Computed values

formula  space group  system  lab value  theory  remark  top optical phonon [cm⁻¹]
scandium indium aluminum nitride (Sc₂InAl₂N₅)  #166  uniaxial strain ∥ [0001]: +2%  -  MACE-MPA-0 (machine-learned potential)  without LO-TO splitting  651
Ni6Sn2BiSb  Pmm2  -  -  MACE-MPA-0 (machine-learned potential)  without LO-TO splitting  275
Sr4Bi2O  I4/mmm  -  -  DFT (PBE)  without LO-TO splitting  264
Zn₆STe₅  #8  -  -  PET-MAD-S 1.6+D3(BJ) (machine-learned potential)  without LO-TO splitting  290
intermetallic RuCoAl₂  #123  -  -  DFT-LDA  without LO-TO splitting  406
titanium orthosilicate  #187  uniaxial strain ∥ [112̄0]: +0.5%  -  DFT (PBE)  without LO-TO splitting  1165
Sc2InAlN4  C2/m  +1.6% uniaxial strain along [100]  -  PET-OMat-S (machine-learned potential)  without LO-TO splitting  627
SrZrN2  R-3m  -  -  PET-OMat-S (machine-learned potential)  without LO-TO splitting  573
intermetallic RuNi  #123  [001]–[100] shear strain: +4.5%  -  DFT-LDA  without LO-TO splitting  266
platinum disulfide  #164  (0001) plane strained biaxially by +2%  PtS2 (P-3m1): highest zone-centre phonon = 343 cm⁻¹ (film, Raman)  PBE+D3(BJ)  without LO-TO splitting  325
B₂NP  #156  -  -  PET-OMAD-S (machine-learned potential)  without LO-TO splitting  964
lead tin zirconium oxide (PbSnZr₂O₆)  #123  -  -  DFT (PBEsol)  without LO-TO splitting  758
ScBi2FeO6  R3  +1.5% uniaxial strain along [0001], other dimensions held  -  DFT (PBEsol)  not the ground state; without LO-TO splitting  626
hafnium silicate  #88  constrained to the HfGeO₄ lattice  unstrained HfSiO4 (I41/amd): highest zone-centre phonon = 1018 cm⁻¹ (Raman spectroscopy)  SevenNet-0+D3(BJ) (machine-learned potential)  without LO-TO splitting  780
anti-CdCl2-type cesium oxide  -  (0001) biaxial strain, ε∥ = +2.4%, ε⊥ = 0  -  r2SCAN meta-GGA  without LO-TO splitting  266
B2 HfRu  -  -  -  DFT (PBE)  without LO-TO splitting  162